First-principles data

According to LDA, SnSe<sub>2</sub> (space group P2<sub>1</sub>/c) (remark: doubtful: it includes the strain energy of another functional's geometry) has an enthalpy of formation of -0.21 eV/atom. Experiment gives SnSe2 (P-3m1) a formation enthalpy of -124.7 kJ/mol (298 K).
At the HSE level, Ir3RhPt2 (space group P3m1) shows an enthalpy of formation of 0.11 eV/atom.
At the r²SCAN level, Li3MgRu4Zn4 (space group Cm) shows an enthalpy of formation of 0.02 eV/atom.
At the r²SCAN+D3(BJ) level, WReS<sub>2</sub>Se<sub>2</sub> (space group Pm) shows an enthalpy of formation of -0.59 eV/atom.
At the GGA-PBEsol level, anti-La2O3-type Mg<sub>3</sub>N<sub>2</sub> shows an enthalpy of formation of -0.69 eV/atom. Experimentally, Mg3N2 (cubic, Ia-3) has a formation enthalpy of -461 kJ/mol.
At the r²SCAN level, V<sub>2</sub>CdCaO<sub>7</sub> (space group C2) shows an enthalpy of formation of -2.59 eV/atom.
According to r²SCAN, CaSrS<sub>4</sub> (space group P4/nbm) has an enthalpy of formation of -1.61 eV/atom.
According to HSE06+D3(BJ), Al<sub>2</sub>YB<sub>5</sub>N<sub>8</sub> (space group P3m1) has an enthalpy of formation of -0.27 eV/atom.
According to r²SCAN, AlNi<sub>4</sub>W (space group F-43m) (remark: doubtful) has an enthalpy of formation of -0.07 eV/atom.
At the PET-MAD-S 1.6 (machine-learned potential) level, NaF5 (space group I41/amd) shows an enthalpy of formation of -0.84 eV/atom.
At the PET-OMAD-S (machine-learned potential) level, AlCdMg<sub>6</sub> (space group P4/mmm) shows an enthalpy of formation of -0.03 eV/atom.
At the MS0 level, TaIr2Al3 (space group P4/mmm) (remark: doubtful: it includes the strain energy of another functional's geometry) shows an enthalpy of formation of -0.76 eV/atom.
According to r²SCAN, Sn<sub>4</sub>Ag<sub>3</sub>ZnBa<sub>2</sub> (space group P-4m2) has an enthalpy of formation of -0.43 eV/atom.
At the r²SCAN+SOC level, Cu<sub>15</sub>Pt (space group P-6m2) shows an enthalpy of formation of -0.02 eV/atom.
At the SevenNet-l3i5 (machine-learned potential) level, Li<sub>2</sub>O (space group P4<sub>2</sub>/mnm) shows an enthalpy of formation of -1.77 eV/atom. Measurements on Li2O (Fm-3m) find a formation enthalpy of -598 kJ/mol (298 K, Kubaschewski thermochemical tables).
According to TM, NiMg<sub>2</sub>O<sub>3</sub> (space group Immm) (remark: doubtful: it includes the strain energy of another functional's geometry) has an enthalpy of formation of -2.21 eV/atom.